Q: What does HSE06@PBE give for Ba2ZrSnO6 (space group P4/mmm)?
A: The calculated smallest valence-to-conduction band gap at the same k-point is 4.375 eV.
As measured, BaZr0.5Sn0.5O3 (alloy, Pm-3m) has a band gap of 4.2 eV (UV-vis diffuse reflectance at room temperature).

Q: What does r2SCAN meta-GGA give for rhombohedral perovskite potassium niobium oxide (at 6 GPa)?
A: The calculated smallest valence-to-conduction band gap at the same k-point is 3.363 eV.